First-principles data

| Compound | Symmetry | System | Method | Calculated band-gap energy [eV] | lab value |
|---|---|---|---|---|---|
| tungsten boride (W₂B) | I4/mcm, no. 140 | ε_biax = +1.5% in the (110) plane | r²SCAN | 0.00 | unstrained W2B (I4/mcm): band gap 0 eV (a metal, no gap) |
| Y-Cu-Zn compound Y₂CuZn | P4/mmm, no. 123 | - | rMS-RPBEl | 0.00 | - |
| alpha-GeTe | R3m, no. 160 | [112̄0]–[11̄00] shear strain: +5.4% | HSE | 0.28 | unstrained GeTe (distorted rock salt, R3m): band gap 0.6 eV |
| calcium bromide (CaBr₃) | P1̄, no. 2 | keeping the SrBr₃ lattice | SOGGA11-X | 4.39 | - |